DFT results

TlAgNaPO₄ (space group I4̄) by HSE06 -> ΔHf -1.70 eV per atom
IrMn₃N (space group Pm3̄m) by r²SCAN-L (remark: not the ground state; doubtful) -> electronic density of states near the Fermi level (within about 0.2 eV) 1.295 states/eV per atom
ZnCd₄STeSe₃ (space group C2) by Stillinger-Weber (force field) -> average volume per atom 27.2 Å3/atom
LiSrAs (space group P6₃/mmc) by r2SCAN -> average volume per atom 23.7 Å3/atom; vs observed: LiSrAs (Pnma): volume 23.13 Å³/atom (295 K, diffraction)
Ga₂PAs (space group R3̄m) by PET-OMat-S+D3(BJ) (machine-learned potential) -> G_VRH 40.05 GPa, modulus of elasticity (Hill average) 100.2 GPa, elastic stiffness c11 123.9 GPa, elastic stiffness c12 40.07 GPa, elastic stiffness c13 30.63 GPa, elastic stiffness c33 153.6 GPa
TaNbPdTe6 (space group Cm) by MS-B86bl (remark: doubtful: it includes the strain energy of another functional's geometry) -> ΔHf -0.40 eV per atom
Nb2CoCu (space group I4/mmm), +3% uniaxial strain along [110] by MACE-MPA-0 (machine-learned potential) -> average volume per atom 14.8 Å3/atom
InGa4NAs4 (space group R3m) by WC (remark: doubtful: it includes the strain energy of another functional's geometry) -> ΔHf -0.25 eV per atom
Rb₂Na₂TeSe (space group Imma) by HSE06 (remark: doubtful: it includes the strain energy of another functional's geometry) -> ΔHf -1.08 eV per atom
NbHf₂AlO₈ (space group I4̄m2) by BLYP (remark: doubtful: it includes the strain energy of another functional's geometry) -> ΔHf -3.18 eV per atom
AlGa₄N₂Sb₃ (space group R3m) by LDA -> electronic density of states near the Fermi level (within about 0.2 eV) 0.184 states/eV per atom
Cd₄SSe₂Te (space group P4̄m2), uniaxial ε_[001] = +1%, ε⊥ = 0 by r2SCAN -> calculated VBM–CBM gap 0.89 eV